First-principles data

| Compound | Space group | Case | Theory | Remark | Mean atomic volume [A^3/atom] | experimental value |
|---|---|---|---|---|---|---|
| CuO | C2/m, monoclinic | - | r²SCAN | - | 10 | CuO (C2/c): volume = 10.13 Å³/atom (diffraction) |
| Ge$_4$SSe$_3$ | Pm, monoclinic | uniaxially strained by -2% along [010] | LDA | doubtful: it relaxed to a cell whose proportions differ from the given one's by over 8% | 22 | - |
| MgIrRhAl | F$\bar{4}$3m, cubic | +3% biaxial strain parallel to (001) | PBEsol | - | 14 | - |
| Co$_9$ZnGa$_2$ | P4/mmm, tetragonal | - | PBEsol | - | 11 | - |
| L12 TiAl$_3$ | Pm$\bar{3}$m, cubic | +1.5% biaxial strain parallel to (001) | PBEsol | - | 16 | - |
| CdC$_2$N$_2$S$_2$ | C2/c, monoclinic | - | HSE06 | - | 21 | - |
| Ti$_2$Mo$_2$CN | Imm2, orthorhombic | - | r²SCAN | - | 13 | - |
| Pd$_5$Al | Cmmm, orthorhombic | - | HSE06 | - | 15 | - |
| PbSnO3 | Fd-3m | - | HISS | - | 15 | volume = 15.39 Å³/atom (diffraction) |
| K2TaNbO6 | R3m | - | HSE06 | - | 13 | - |
| Sc6ZnSe2 | P-62m | - | PET-OMat-S (machine-learned potential) | - | 21 | - |
| Ba$_2$CoAu | R3m, rhombohedral | - | PBEsol | - | 35 | - |